Calculated properties

At the rev-vdW-DF2 level, Pb1 Sn1 Te2 in No. 38 shows an a of 4.644 Å, a b-axis lattice constant of 4.526 Å, a c-axis lattice parameter of 12.49 Å, a ρ of 7.349 g cm⁻³ and a ⟨d$_{NN}$⟩ of 2.995 Å.
At the r2SCAN level, Al3 As1 Sb2 in No. 63 (uniaxial strain ∥ [001]: +1.2%) shows an a of 12.05 Å, a b-axis lattice constant of 6.899 Å, a c-axis lattice parameter of 6.279 Å, a ρ of 5.081 g cm⁻³, a ⟨d$_{NN}$⟩ of 2.704 Å and a shortest As–X distance (X in the first shell) of 2.608 Å.
At the r2SCAN level, V4Cr in R-3m (-3% uniaxial strain along [0001]) shows an a of 4.215 Å, a c-axis lattice parameter of 12.45 Å, a ρ of 6.652 g cm⁻³, a ⟨d$_{NN}$⟩ of 2.461 Å, a shortest V–X distance (X in the first shell) of 2.418 Å and a maximum distance from V to its first-shell neighbors of 2.926 Å.
According to r2SCAN, Ag1 Lu1 Si1 in No. 189 has an a of 6.909 Å, a c-axis lattice parameter of 4.119 Å, a ρ of 9.096 g cm⁻³, a ⟨d$_{NN}$⟩ of 2.727 Å, a shortest Ag–X distance (X in the first shell) of 2.633 Å and a maximum distance from Ag to its first-shell neighbors of 3.256 Å. Experimentally, it has a = 6.923, c = 4.11 Å.
At the r2SCAN level, Al6 Cu1 Ru2 in No. 12 shows an a of 8.949 Å, a b-axis lattice constant of 3.135 Å, a c-axis lattice parameter of 9.434 Å, a ρ of 5.726 g cm⁻³, a ⟨d$_{NN}$⟩ of 2.574 Å and a lattice angle β of the conventional cell of 110.4 deg.
At the r2SCAN level, Ir7 Ti1 in No. 225 shows an a of 7.709 Å, a ρ of 20.20 g cm⁻³ and a ⟨d$_{NN}$⟩ of 2.725 Å.
At the r2SCAN level, Ga4AlP5 in I-4m2 (at 6 GPa) shows an a of 3.784 Å, a c-axis lattice parameter of 26.71 Å, a ρ of 4.002 g cm⁻³, a ⟨d$_{NN}$⟩ of 2.315 Å, a shortest P–X distance (X in the first shell) of 2.314 Å and a maximum distance from P to its first-shell neighbors of 2.319 Å.
At the r2SCAN level, Au1 In3 N4 Sr4 in No. 107 shows an a of 5.374 Å, a c-axis lattice parameter of 16.73 Å, a ρ of 6.514 g cm⁻³, a ⟨d$_{NN}$⟩ of 2.248 Å, a shortest Au–X distance (X in the first shell) of 2.103 Å and a maximum distance from Au to its first-shell neighbors of 2.103 Å.